rhombohedral indium oxide, (0001) face, film thickness 9.8 Å by revPBE → calculated bandgap 1.50 eV; vs expt.: bulk In2O3 (corundum (α), R-3c): optical gap 3.7 eV
ThCr2Si2-type BaRh2As2, (1 0 1) face, film thickness 11.5 Å by r²SCAN+rVV10 → WF 4.12 eV
CrFe2 (Fmmm) by PET-OMat-S (machine-learned potential) (remark: not the ground state; without LO-TO splitting) → highest-frequency Γ mode without LO–TO splitting 280 cm^-1
Mn2V2O7 (C2/m) by PBEsol → unit-cell edge length a 6.241 Å, cell length b 8.633 Å, lattice constant c 5.009 Å, mass per unit volume 4.065 g/cm³, nearest-neighbor distance averaged over all atoms 1.795 Å, ∠(a, c) of the conventional cell 101.4 °; vs expt.: a = 6.713, b = 8.725, c = 4.969 Å (beta, monoclinic, diffraction, on the paper's own axes), density 3.79 g/cm³ (thortveitite type, pycnometry)